Simulation summary

When Li3(CN2)(OCN) in R3m is calculated with HSE06, the calculated Eg is 4.21 eV. We ran r²SCAN on beta-KBiS2 and found that its static εr is 47.2. When Ba4TiSn3O12 in Im-3m is calculated with HSE06, the net magnetic moment μ is 0.00 μ_B/atom. We ran HSE06 on 2H-GaSb and found that its calculated smallest direct gap is 0.74 eV. Experiment gives GaSb (P63mc) a band gap of 0.84 eV (nanostructure, monochromated valence EELS onset). We ran r2SCAN+D4 on BiSbI2 in C2/m and found that its DOS effective mass of electrons mde is 0.51 m_0, its minimum energy separation to the next conduction band for states near the CBM is 0.02 eV, its minimum directional electron effective mass is 0.13 m_0, its electron effective mass in the heaviest direction is 5.13 m_0, its vertical energy gap from the conduction band edge to the next band up is 0.11 eV and its density of states effective mass of holes mdh is 0.77 m_0. When NaTlSe2 in I4/mcm is calculated with HSE06+D3, the volume per atom is 24.0 Å3/atom. We ran r²SCAN on HoMgAu in P-62m and found that its volume per atom is 22.1 Å3/atom. We ran r2SCAN, quasi-harmonic to first order on β-Eu2SiO4 and found that its average linear CTE at room temperature (r2SCAN) is 10.3 10⁻⁶/K, its average linear thermal expansion coefficient from 300 to 1000 K calculated with r2SCAN is 11.3 10⁻⁶/K, its average Grüneisen parameter at room temperature (r2SCAN) is 1.26 and its thermal pressure coefficient αK_T at room temperature calculated with r²SCAN is 2.87 MPa/K. When B4SeS3 in P3m1 is calculated with r²SCAN (remark: or more), the electron effective mass in the heaviest direction is 50 m_0. When GaSnSbO6 in Cm is calculated with HSE06, the calculated smallest direct gap is 3.16 eV, the theoretical density is 6.29 g cm⁻³ and the decomposition energy (negative if stable) is 84 meV per atom. We ran PBEsol on LiMg2In2 in Cmcm and found that its ΔHf is -0.17 eV/atom. We ran r2SCAN+rVV10 on Pb2InSe2I in P3m1 and found that its volume per atom is 32.3 Å3/atom. We ran rVV10 on ZrCl3 in P6_3/mcm and found that its calculated Eg is 0.00 eV. We ran HSE06 on NaIn(CO3)2 in R-3 and found that its calculated smallest direct gap is 6.35 eV, its theoretical density is 3.76 g cm⁻³ and its decomposition energy (negative if stable) is -99 meV per atom. We ran r²SCAN on HfSiO in P4/nmm and found that its theoretical density is 9.51 g cm⁻³, its decomposition energy (negative if stable) is 353 meV per atom, its atomization energy per atom is 6.46 eV/atom and its total density of states (TDOS) at EF is 0.15 per eV per atom. When Th2Pd2Se in I4/mmm is calculated with PBE, the theoretical density is 10.69 g cm⁻³, the decomposition energy (negative if stable) is -5 meV per atom, the atomization energy per atom is 5.68 eV/atom and the total density of states (TDOS) at EF is 0.42 per eV per atom. We ran r2SCAN+rVV10 on BiPtBr in P4/nmm and found that its theoretical density is 10.65 g cm⁻³, its decomposition energy (negative if stable) is 74 meV per atom, its atomization energy per atom is 3.79 eV/atom and its total density of states (TDOS) at EF is 0.33 per eV per atom. When AlB2 in P6/mmm is calculated with time-dependent LDA, the energy loss at the strongest EEL peak by time-dependent density functional theory is 22.5 eV. When Cs2SnP2 in Ibam is calculated with r2SCAN+rVV10, the volume per atom is 36.6 Å3/atom. We ran r2SCAN+rVV10 on Hg3B2F7 in R-3m and found that its theoretical density is 6.77 g cm⁻³, its decomposition energy (negative if stable) is 94 meV per atom, its atomization energy per atom is 3.94 eV/atom and its total density of states (TDOS) at EF is 0.28 per eV per atom. We ran r²SCAN on K2SrZrF8 in I4/mmm and found that its theoretical density is 3.65 g cm⁻³, its decomposition energy (negative if stable) is 57 meV per atom and its atomization energy per atom is 5.13 eV/atom. We ran r2SCAN with independent particles and HSE06's gap, at long wavelengths on LiInHfBr6 in R3 (gap: HSE06, wavelength: 589, thickness: 500) and found that its static refractive index in the independent-particle approximation is 2.01 and its Δn(ω→0) in the IPA is 0.095. When spinel CdSc2S4 is calculated with a calculation of effective masses (r2SCAN on HSE06's structure, without spin-orbit coupling), the mh* along the lightest direction is 0.89 m_0, the highest hole effective mass in any crystal direction is 0.89 m_0, the vertical energy spacing from the valence band edge to the next band below is 0.00 eV, the minimum energy separation to the next conduction band for states near the CBM is 0.63 eV, the minimum splitting between the top two valence bands near the VBM is 0.00 eV and the r2SCAN mean effective mass m* of the heavier carrier type is 0.89 m_0. We ran r2SCAN+rVV10, quasi-harmonic to first order on LiTlTe in P4/nmm and found that its average linear CTE at room temperature (r2SCAN) is 24.6 10⁻⁶/K, its Grüneisen parameter γ at room temperature (r2SCAN+vdW) is 1.44 and its thermal pressure coefficient αK_T at room temperature calculated with r²SCAN is 2.00 MPa/K. When α-LiSiON is calculated with HSE06, the calculated Eg is 7.14 eV. We ran r2SCAN+rVV10 on K2O in P-62m and found that its net magnetic moment μ is 0.00 μ_B/atom. When NaSrLaF6 in P3 is calculated with r²SCAN, the theoretical density is 4.75 g cm⁻³, the decomposition energy (negative if stable) is -14 meV per atom and the atomization energy per atom is 5.43 eV/atom. When Li3SrNiP2 in R3m is calculated with r²SCAN, the theoretical density is 3.34 g cm⁻³, the atomization energy per atom is 3.40 eV/atom and the total density of states (TDOS) at EF is 0.312 per eV per atom. We ran r²SCAN on MgAl2 in I4_1/amd and found that its net magnetic moment μ is 0.00 μ_B/atom. We ran r²SCAN on RbAlSn in P4/nmm and found that its ρph(300 K) along the most conductive axis is 43.30 μΩ cm, its resistivity anisotropy ρ_max/ρ_min is 142.66, its phonon-limited resistivity at 77 K from the Ziman formula (r2SCAN) is 12.80 μΩ cm, its r2SCAN phonon-limited TCR at room temperature is 0.351 % per K, its Drude momentum relaxation time at room temperature calculated with r²SCAN is 10.2 fs and its Drude plasma frequency calculated with r2SCAN is 2.72 eV. When Ca(SCN)2 in C2/c is calculated with r2SCAN+rVV10, the frequency of the lowest Γ-point optical mode is 81 cm⁻¹ and the highest phonon frequency at Γ with the non-analytical term correction is 2127 cm⁻¹. When KScCr2O8 in C2/m is calculated with r²SCAN, the net magnetic moment μ is 0.00 μ_B/atom.